PET-OMat-S (machine-learned potential) run on L21 GaCo2Fe, under biaxial strain of -1.6% in the (001) plane finished: volume = 11.6 Å³/atom; vs expt.: unstrained GaCo2Fe (Fm-3m): volume 11.80 Å³/atom (diffraction)
r2SCAN run on SnAg2SrS4 (space group I222) finished: calculated band gap = 0.58 eV
SevenNet-0 (machine-learned potential) run on Nb3Si5C8 (space group P3m1), under uniaxial strain of +2.4% in the [1-100] direction finished: energy relative to the unstrained cell = 4.512 meV/atom, uniaxial stress, positive in tension = 5.185 GPa
HSE06 run on Na3Cs3P2 (space group P3m1) finished: volume = 38.6 Å³/atom
HSE06 run on PtRhScMg (space group F-43m) (remark: without LO-TO splitting) finished: highest zone-center phonon frequency = 303 cm-1
AK13 run on ZnGe2O5 (space group P-1) finished: calculated smallest direct gap = 3.349 eV
PBEsol run on Bi2Cr2Ra (space group I4/mmm), pressurized to 0.5 GPa finished: density of states within about 0.2 eV of the Fermi level = 0.608 states/eV per atom, largest spin moment on one atom = 3.446 μB
TPSS run on Mg3Pb3SSe5 (space group P3m1) finished: mean electron effective mass = 0.33 m_e
r2SCAN run on InCuAu2 (space group P4/mmm), at the lattice parameters of Ni2CuIn (remark: doubtful) finished: mean Fermi velocity = 13.30 10⁵ m/s
PBEsol+D3(BJ) run on Ga2TeSe4 (space group C2/m) finished: calculated band gap = 1.06 eV
HSE06 run on In4P2BiSb (space group Pm), Pm order with 83% unlike pairs (remark: doubtful: it includes the strain energy of another functional's geometry) finished: energy relative to the Pmm2 order = 2.187 meV/atom
PBEsol run on MoRb4S4 (space group P-43m), sheared by +2.4% between the [110] and [001] axes finished: calculated band gap = 0.23 eV
r2SCAN run on SnPb3MgS5 (space group R3m) finished: volume = 24.4 Å³/atom
MACE-MPA-0+D3(BJ) (machine-learned potential) run on CSe2 (space group Pbcn) (remark: doubtful: it relaxed to a cell whose proportions differ from the given one's by over 8%) finished: volume = 28.5 Å³/atom
MACE-MPA-0 (machine-learned potential) run on In8Ga2AsPSb8 (space group C222) finished: bulk modulus = 45 GPa
LDA run on V2Lu (space group P6/mmm) finished: calculated band gap = 0.00 eV
PBEsol run on Li9NS3 (space group Pm-3m) finished: volume = 12.5 Å³/atom
r²SCAN+rVV10 run on C12H12Br2Cl2AuN2 (space group P-1), under uniaxial strain of -1.2% in the [100] direction finished: density of states within about 0.4 eV of the Fermi level = 0.091 states/eV per atom, energy relative to the unstrained cell = 0.063 meV/atom, uniaxial stress, positive in tension = -0.133 GPa
MACE-MPA-0 (machine-learned potential) run on O3-CrLiO2, +1.6% axial strain along [0001] at fixed cross-section (remark: not the ground state; without LO-TO splitting) finished: highest zone-center phonon frequency = 505 cm-1; vs expt.: unstrained CrLiO2 (R-3m): highest zone-centre phonon 589 cm⁻¹ (powder, Raman scattering at ambient conditions)
PBEsol run on Sn5C3Ge2 (space group P3m1), +3.38% shear strain between [1-100] and [11-20] finished: mean distance to the nearest neighbour = 2.278 Å, shortest distance from Sn to its first shell of neighbours = 2.191 Å, longest distance from Sn to its first shell of neighbours = 2.306 Å
MS2 run on Ga2AlAs2Sb (space group P3m1) (remark: doubtful: it includes the strain energy of another functional's geometry) finished: formation energy = -0.29 eV/atom
PBEsol+DMFT run on TiY3O (space group Pm-3m) finished: largest lasting moment of a d shell in the paramagnet = 1.001 μB, largest instantaneous moment of a d shell = 1.879 μB, mass enhancement of the quasiparticles = 1.483
r²SCAN+rVV10 run on SnTaHf2S8 (space group P3m1) finished: lattice constant a = 3.574 Å, lattice constant c = 23.62 Å, density = 5.803 g/cm³, mean distance to the nearest neighbour = 2.529 Å
DSH run on FeNb2S6 (space group Cm), +1.6% uniaxial strain along [010], other dimensions held finished: calculated smallest direct gap = 1.933 eV